| formula | space group | system | theory | remark | highest optical phonon frequency at Γ [cm^-1] | expt. |
|---|---|---|---|---|---|---|
| ZrWN | P3m1 | - | PET-MAD-S 1.6 (machine-learned potential) | without LO-TO splitting | 519 | - |
| double perovskite Ba2InSbO6 | - | - | GGA-PBEsol | without LO-TO splitting | 748 | - |
| ceria (CeO2) | - | ε_biax = -0.75% in the (001) plane | GGA-PBEsol | without LO-TO splitting | 448 | unstrained CeO2 (cubic fluorite, Fm-3m): highest zone-centre phonon = 464 cm⁻¹ (ceramic, 300 K, Raman scattering) |
| wurtzite ZnO | P63mc | at 2 GPa | GGA-PBEsol | without LO-TO splitting | 542 | ZnO (P63mc): highest zone-centre phonon = 552 cm⁻¹ (the silent B1 mode, at 10 K, by inelastic neutron scattering, on a single crystal) |
| Sc2AlC2 | I4/mmm | - | GGA-PBEsol | without LO-TO splitting | 712 | - |
| HfTaCu2 | P-6m2 | - | GGA-PBEsol | without LO-TO splitting | 204 | - |
| hexagonal diamond Si | - | +0.75% shear deformation between [1-100] and [11-20] | GFN1-xTB (tight binding) | without LO-TO splitting | 440 | unstrained Si (4-layer polytype, P63/mmc): highest zone-centre phonon = 516 cm⁻¹ (powder, Raman at room temperature) |
| TaNbCN | Pmm2 | - | MACE-MPA-0 (machine-learned potential) | without LO-TO splitting | 533 | - |
| Sr2NH | R-3m | - | GGA-PBEsol | without LO-TO splitting | 698 | - |
| CuAl3 | R-3m | - | GGA-PBEsol | without LO-TO splitting | 331 | - |
| CaCN2 | R-3m | at the lattice parameters of CdCN2 | PET-OMAD-S (machine-learned potential) | without LO-TO splitting | 2109 | unstrained CaCN2 (R-3m): highest zone-centre phonon = 2031 cm⁻¹ (powder, IR absorption) |
| ordered Hg0.5Zn0.5S | R3m | - | GGA-PBEsol | without LO-TO splitting | 324 | - |
| Hf3MoN4 | P-6m2 | - | SevenNet-0 (machine-learned potential) | without LO-TO splitting | 667 | - |
| Nowotny–Juza LiCdN | - | - | GGA-PBEsol | without LO-TO splitting | 337 | - |
| B2 MgAu | - | ε_[001] = -0.8%, uniaxial | GGA-PBEsol | without LO-TO splitting | 205 | - |
| Cs3Bi | Fm-3m | - | GGA-PBEsol | without LO-TO splitting | 63 | - |